DFT results

orthorhombic Na2SiP2 in Ibam, #72
functional: r2SCAN meta-GGA
shear elastic modulus: 15 GPa
Young's modulus (Y): 39 GPa

VO2(B) in C2/m, #12
functional: r2SCAN+U
shear elastic modulus: 63 GPa
Young's modulus (Y): 169 GPa

cubic Mg2Ge
functional: r2SCAN meta-GGA
shear elastic modulus: 50 GPa
Young's modulus (Y): 115 GPa
measured: shear modulus 46.9 GPa (single crystal, isotropic average of measured single-crystal elastic constants)

cubic TiNi2O4 in Fd-3m, #227
functional: r2SCAN meta-GGA
shear elastic modulus: 73 GPa
Young's modulus (Y): 195 GPa